Calculated properties

1. tetragonal NiO (nickel monoxide) in P4₂/mmc, no. 131: r²SCAN volume 9.7 Å³/atom; vs measured: NiO (Fm-3m): volume 9.11 Å³/atom (diffraction)
2. orthorhombic Y₄OS₃ in Cmmm, no. 65: MACE-MPA-0 (machine-learned potential) volume 19.5 Å³/atom
3. cubic Mg₂Si (dimagnesium silicide) in Fm3̄m, no. 225, under uniaxial strain of -1.2% in the [001] direction: LDA volume 20.6 Å³/atom; vs measured: unstrained Mg2Si (Fm-3m): volume 21.34 Å³/atom (diffraction)
4. C40 vanadium disilicide in P6₂22, no. 180, under uniaxial strain of -1.2% in the [112̄0] direction: CHGNet 0.3.0 (machine-learned potential) volume 12.7 Å³/atom; vs measured: unstrained VSi2 (P6422): volume 12.82 Å³/atom (diffraction)